We ran DFT-PBEsol on BaInGe (space group P3m1) and found that its formation energy is -0.5 eV/atom.
When Ca2ZrO4 (space group Pbam) is calculated with SevenNet-l3i5 (machine-learned potential), the shear modulus (Hill average) is 61.87 GPa, the Young's modulus (Hill average) is 158.7 GPa, the Poisson's ratio (Hill average) is 0.282, the longitudinal speed of sound in a polycrystal is 7.068 km/s, the transverse speed of sound in a polycrystal is 3.893 km/s and the elastic Debye temperature is 540.2 K.
When Sr2BeAs2 (space group Cmc21) is calculated with DFT-PBEsol, the formation energy is -0.9 eV/atom.
We ran DFT (LDA) on SrCaCdGa (space group F-43m) and found that its density of states within about 0.2 eV of the Fermi level is 0.624 states/eV per atom and its mean Fermi velocity is 5.998 10⁵ m/s.
When In3GaAlP5 (space group R3m) is calculated with DFT-PBEsol, the bulk modulus is 73 GPa.
When ZrSe2I2 (space group C2/m) is calculated with HSE06+D3, the calculated smallest direct gap is 2.035 eV.
When gamma-Si3N4 (space group Fd-3m) (+1.8% shear strain between [001] and [110]) is calculated with DFT (r2SCAN), the mean distance to the nearest neighbour is 1.801 Å, the shortest distance from N to its first shell of neighbours is 1.761 Å and the longest distance from N to its first shell of neighbours is 1.879 Å.
When GaAlN2 (space group Pmn21) (-1.5% biaxial strain in the (001) plane) is calculated with DFT (r2SCAN), the calculated band gap is 3.5 eV.
We ran DFT (r2SCAN) on ZrPd3 (space group Pm-3m) and found that its volume is 16 Å³/atom. When ZrPd3 (P63/mmc) is measured, the volume is 15.74 Å³/atom (diffraction).
We ran GFN1-xTB (tight binding) on SnGe6Si (space group I-4) (+3% biaxial strain in the (001) plane) and found that its lowest optical phonon at the zone centre (negative if imaginary) is 61.74 cm⁻¹.
When MgCd7SSe7 (space group P3m1) (-1.5% biaxial strain in the (0001) plane) is calculated with DFT (LDA), the energy relative to the unstrained cell is 3.714 meV/atom and the mean in-plane stress, positive in tension is -1.382 GPa.
When CeSn3O8 (space group Pm-3m) is calculated with DFT-PBEsol, the volume is 12 Å³/atom.
When Na2CdSiSe4 (space group I-4) is calculated with r²SCAN+D3(BJ), the lowest optical phonon at the zone centre (negative if imaginary) is 43.00 cm⁻¹, the mean electronic relative permittivity is 4.663, the long-wavelength refractive index (mean over directions) is 2.159 and the birefringence (extraordinary less ordinary index) is -0.007.
When MgZnCdGe3As6 (space group P1) is calculated with HSE12s, the volume is 24 Å³/atom.
When CsAlTe2 (space group C2) is calculated with DFT-PBEsol, the bulk modulus is 9 GPa.
When Ta2RhCo (space group P4/mmm) is calculated with hybrid DFT (HSE06), the formation energy is -0.2 eV/atom.